Simulation summary

At the RPBE level, the (010) facet of Al₂Ga₂P₃As [Cm, monoclinic] (3.9 Å film) shows a calculated E_gap of 2.11 eV.

According to r2SCAN+rVV10, the (001) facet of rocksalt MgS [Fm3̄m, cubic] (10.4 Å film) has a valence band maximum below the vacuum level of 5.88 eV.

According to HSEsol, the (111) facet of cuprite (Cu₂O) (9.8 Å film) has a valence band maximum below the vacuum level of 5.79 eV. When the (111) surface of Cu2O (Pn-3m) is measured, the ionisation energy is 5.78 eV ((111) face, 90 K, 6 eV laser photoemission).

According to PET-OMat-S+D3(BJ) (machine-learned potential), wurtzite InSb has a formation energy per atom of -0.03 eV/atom. Experimentally, InSb (F-43m) has a formation enthalpy of -30.5 kJ/mol (298.15 K).